Simulation summary

Calculations on MgZn4S5 (space group P3m1) with DFT (r2SCAN) yield a calculated least direct gap of 2.81 eV.

With DFT (r2SCAN), we obtain for the cubic Laves phase HfFe2 (311) surface (remark: on (311), next to Fe and Hf) an energy of H2O's fragments side by side in r2SCAN of -3.05 eV.

Calculations on SZO (space group No. 62) with DD-RSH-CAM with spin-orbit coupling yield a calculated excess of the least direct gap over the band gap by DD-RSH-CAM of 0.05 eV.

With DFT (r2SCAN), we obtain for the Ta5W3 (214) surface (space group No. 123) a surface energy of 3.30 J/m2.

Calculations on the (10-2) surface of Bi3SbS6 (space group P21/m) with the study of adsorption in HSE06 (starting from r²SCAN+rVV10's structures) yield an adsorption energy of CO by HSE06 of 0.01 eV.

Calculations on Gd3AlN (space group No. 221) with DFT (r2SCAN) yield a density of 7.54 g/cm³, a cohesive energy of 5.04 eV/atom and a states at Fermi level of 0.321 per eV per atom.

With DFT (r2SCAN), we obtain for Th3CoCd3 (space group Fd-3m) a formation energy of -0.23 eV/atom.

With DFT (r2SCAN), we obtain for NbN (space group Fm-3m) a shear modulus of 131 GPa and a Young's modulus of 347 GPa. As measured, NbN (Fm-3m) has a shear modulus of 165 GPa (Voigt average of elastic constants measured by neutron scattering) and a Young's modulus of 400 GPa (sound velocity).

With DFT (r2SCAN), we obtain for HfNiGa (space group No. 189) a magnetic moment of 0.00 μB/atom.

With MS2, we obtain for Sc2Zn3Ga3 (space group Pmmm) a magnetic moment of 0.00 μB/atom.

With RPBE, we obtain for Cu3Pd13S7 (space group No. 160) (remark: on (11−20)) a double layer's capacitance in RPBE of 14.5 μF/cm² and a potential of zero charge in RPBE of -0.08 V.

With DFT (r2SCAN), we obtain for Cs2Mg3SnP4 (space group No. 72) a bulk modulus of 27 GPa.

Calculations on SrThP2 (space group P63/mmc) with DFT (r2SCAN) yield a magnetic moment of 0.00 μB/atom.

Calculations on Ag2HgGeTe2S2 (space group C2) with r²SCAN+rVV10 yield a volume of 26.9 Å³/atom.

Calculations on Hf24ZrSi7O64 (space group No. 111) with hybrid DFT (HSE06) yield a calculated band gap with spin-orbit coupling of 6.26 eV.

With DFT (r2SCAN), we obtain for Lu17Al6OsO36 (space group P1) (remark: the magnetic order is undecided) a magnetic moment of 0.02 μB/atom.

Calculations on Sc2CoZn (space group No. 225) with DFT (r2SCAN) yield a volume of 17.1 Å³/atom.

Calculations on HfPdSi (space group Pnma) with DFT (r2SCAN) yield a formation energy of -0.98 eV/atom.

Calculations on Sc15VC8 (space group P3m1) with DFT (PBEsol) yield a calculated band gap of 0.00 eV.

With DFT (r2SCAN), we obtain for Hf3GaC (space group No. 221) a volume of 17.4 Å³/atom.

With hybrid DFT (HSE06), we obtain for strontium pyrotantalate (space group No. 63) a least vertical distance from the electrons' band to the next, near its edge, in HSE06, up to 5 eV of 0.24 eV.

With DFT (r2SCAN), we obtain for HfTi7Sn16O32 (space group I222) a volume of 15.6 Å³/atom.

With DFT (r2SCAN), we obtain for MnAl3 (space group No. 139) an energy of the cheapest swap of two unlike atoms of 0.55 eV.

With derived from the study of a defect (r²SCAN, against HSE06's band edges), and from the study of self-trapping (r²SCAN, with the carrier's self-interaction removed), we obtain for CsNaTiO3 (space group No. 63) a cost of replacing a hole by a proton of -0.99 eV.